Calculated properties

With HSE, we obtain for Li3CuO2 (space group Ibam) a theoretical min. direct gap of 3.15 eV.
With HSE, we obtain for CsBiMgSe3 (space group Cmcm) a theoretical min. direct gap of 1.67 eV.
With HSE, we obtain for InTe (space group R3̄m, no. 166) a theoretical min. direct gap of 1.00 eV. In the lab, InTe (I4/mcm) shows a band gap of 0.22 eV (polycrystal, optical absorption).
With r²SCAN+rVV10, we obtain for Rb3In2As3 (space group P-62m) a theoretical min. direct gap of 0.72 eV.
Calculations on benitoite (TiBaSi₃O₉) with HSE yield a theoretical min. direct gap of 5.06 eV.
With HSE, we obtain for NaGeBr3 (space group R-3) a theoretical min. direct gap of 4.08 eV.
With HSE, we obtain for RbAu (space group Pm-3m) a theoretical min. direct gap of 1.81 eV.
With r²SCAN+rVV10, we obtain for ilmenite TiMgO₃ (no spin) a theoretical min. direct gap of 4.08 eV. Experimentally, TiMgO3 (R-3) has a band gap of 3.7 eV (298 K).
With HSE, we obtain for Ti₃Ba₄Si₃O₁₆ (space group Pc, no. 7) a theoretical min. direct gap of 5.56 eV.
Calculations on CuAsTe₂ (space group P3m1, no. 156) with HSE yield a theoretical min. direct gap of 1.01 eV, a volumetric mass density of 6.35 g/cm³ and a decomposition energy (negative if stable) of 61 meV atom⁻¹.
With HSE, we obtain for PaBiRb₂O₆ (space group Fm3̄m, no. 225) a theoretical min. direct gap of 3.07 eV.
Calculations on c-BAs with HSE yield a theoretical min. direct gap of 4.11 eV, a theoretical band gap including spin-orbit coupling of 1.75 eV, a volumetric mass density of 5.24 g/cm³ and a decomposition energy (negative if stable) of 14 meV atom⁻¹. In the lab, it shows a smallest direct gap of 4.12 eV (298 K, ellipsometry), a band gap of 1.81 eV (cubic) and a density of 5.22 g/cm³.
With HSE, we obtain for ZrNF (space group R3̄m, no. 166) a theoretical min. direct gap of 3.42 eV.
Calculations on Cd2IBr3 (space group Pm) with HSE06+D3 yield a theoretical min. direct gap of 3.39 eV, a volumetric mass density of 5.52 g/cm³ and a decomposition energy (negative if stable) of 7 meV atom⁻¹.
With HSE, we obtain for TcCdNa₃O₆ (space group C2, no. 5) a theoretical min. direct gap of 2.17 eV.
Calculations on CsAgZnTe2 (space group Cmme) with r²SCAN+rVV10 yield a theoretical min. direct gap of 1.79 eV.
With HSE, we obtain for CdI2 (space group Pmma) a theoretical min. direct gap of 2.69 eV. Experiment gives CdI2 (P63mc) a smallest direct gap of 3.8 eV (at an unstated temperature, by optical reflectivity, on a single crystal).
Calculations on IrSbSe (space group Pca2₁, no. 29) with HSE yield a theoretical min. direct gap of 1.99 eV.
Calculations on Tl2IBr (space group Fm-3m) with r²SCAN+rVV10 yield a theoretical min. direct gap of 2.10 eV.
Calculations on WSe₄ (space group Cm, no. 8) with HSE yield a theoretical min. direct gap of 1.76 eV.
Calculations on RbSbBF₇ (space group P2₁, no. 4) with HSE yield a theoretical min. direct gap of 7.07 eV.
With HSE, we obtain for NbAlO₄ (space group Pbcn, no. 60) a theoretical min. direct gap of 4.36 eV.
With r²SCAN, we obtain for CsBa2Al2H11 (space group I4/mmm) a theoretical min. direct gap of 3.48 eV.
With HSE, we obtain for AgNaH₂S₂ (space group P3m1, no. 156) a theoretical min. direct gap of 2.13 eV.
Calculations on VMoO5(OH) (space group P1) with r²SCAN yield a theoretical min. direct gap of 2.02 eV.
With HSE, we obtain for GaSc₂F₉ (space group P3̄m1, no. 164) a theoretical min. direct gap of 9.10 eV.
Calculations on Ti₂Sr₂BaO₇ (space group I4/mmm, no. 139) with HSE yield a theoretical min. direct gap of 3.54 eV.
With HSE, we obtain for BeCN2 (space group I-4m2) a theoretical min. direct gap of 5.39 eV.
With HSE, we obtain for RbHSO4 (space group P1) a theoretical min. direct gap of 7.12 eV, a volumetric mass density of 2.74 g/cm³ and a decomposition energy (negative if stable) of 10 meV atom⁻¹. Experiment gives RbHSO4 (P21/c) a density of 2.892 g/cm³ (289 K).
With r²SCAN+rVV10, we obtain for LiAlC₂O₆ (space group R3̄, no. 148) a theoretical min. direct gap of 6.07 eV.
With HSE, we obtain for rocksalt CsH (space group Fm3̄m, no. 225) a theoretical min. direct gap of 3.21 eV. In the lab, it shows a band gap of 4.4 eV (at zero pressure).
Calculations on GaSi₂P (space group R3m, no. 160) with HSE yield a theoretical min. direct gap of 1.99 eV.